Crystal; Space group; Case; measured; Theory; Remark; Result
Au4 Pt1; I4/m; (100)-plane biaxial strain: +0.75%; -; DFT-PBEsol; -; softest optical mode frequency at q = 0 (negative if unstable) 82.72 cm^-1
PtSnSeS2; C2/m; -2.25% biaxial strain in the (010) plane; -; DFT-HSE06; -; calculated energy band gap 2.03 eV
ordered SnTe0.5S0.75Se0.75; P3m1; -; -; BEEF-vdW; doubtful: it relaxed to a cell whose proportions differ from the given one's by over 8%; conduction-band effective mass 0.43 m0
La2PdZnAs2O2; P-4m2; +1.6% uniaxial strain along [100], other dimensions held; -; MACE-MPA-0 (machine-learned potential); without LO-TO splitting; highest optical phonon frequency at Γ 388 cm^-1
O3 Pb1 Ti1; P2_1/m; -; O3 Pb1 Ti1 (P4mm): volume = 12.63 Å³/atom (diffraction); DFT-r2SCAN; -; volume 15.3 Å^3/atom
Na2 O4 Si1 Sr1; I-42m; -; -; HISS; -; "hole effective mass (harmonic mean over directions) 3.397 m0; GH 30.46 GPa; Young's modulus (Voigt–Reuss–Hill average) 81.29 GPa; single-crystal elastic constant C11 173.6 GPa; single-crystal elastic constant C12 8.02 GPa; single-crystal elastic constant C13 62.13 GPa"
O1 V1; P4/nmm; [100], [001] shear strain component = +2.25%; -; DFT-HSE06; without LO-TO splitting; highest optical phonon frequency at Γ 549 cm^-1
As1 Ir2 La1 Si1; I4mm; -; -; DFT (LDA); -; calculated energy band gap 0.00 eV
Rh2 Zr1; Fd-3m; -; -; DFT-r2SCAN; -; volume 16.4 Å^3/atom
Hf1 Rh6 Ta1; P4/mmm; -; -; BLYP; -; volume 15.7 Å^3/atom
Al3 Ge2 Pd1 Y3; P-62m; -; -; DFT-PBEsol; -; E_form -0.88 eV atom⁻¹
Ir1 Mo1 Si1; Imma; -; -; DFT-PBEsol; -; "D(E) averaged from about 0.2 eV below to about 0.2 eV above EF 0.542 states/eV per atom; Drude ħω_p (rms average over x, y and z) 4.330 eV; directionally averaged resistivity–mean free path product 11.71 10⁻¹⁶ Ω m²"
ordered GeS1.5Se0.5; Pm; at the lattice parameters of Hf2S3Se; -; r2SCAN+rVV10; -; "nearest-neighbor distance averaged over all atoms 2.486 Å; mean Ge-site bond distance (CN = 6) 2.515 Å"
Fe5 Ti1; F-43m; under 5 GPa; -; r2SCAN+rVV10; doubtful; volume 12.3 Å^3/atom
Cr1 Ga2; P6/mmm; -; -; r2SCAN+SOC; -; total magnetic moment per atom 1.12 Bohr magnetons per atom
Mg3 Pd4 Zr1; P4/mmm; -; -; mBEEF; -; D(E) averaged from about 0.2 eV below to about 0.2 eV above EF 0.452 states/eV per atom